* ordered CuCl0.5I0.5 (space group P4mm, tetragonal): LDA (remark: doubtful) mean electronic relative permittivity 6.212, long-wavelength refractive index (mean over directions) 2.492
* Sn5MgO6 (space group Pm, monoclinic): r2SCAN+D3(BJ) mean distance from the Mg site to its 4 nearest neighbours 1.992 Å
* AlCl3 (space group C2/m, monoclinic), -0.75% biaxial strain parallel to (001): PBE+D3(BJ) volume 22.2 Å³ per atom; vs experimental value: unstrained AlCl3 (C2/m): volume 22.09 Å³/atom (diffraction)
* LiLaHfZrO6 (space group I-4, tetragonal): GGA-PBE hole mass (harmonic mean over directions) 1.163 m_e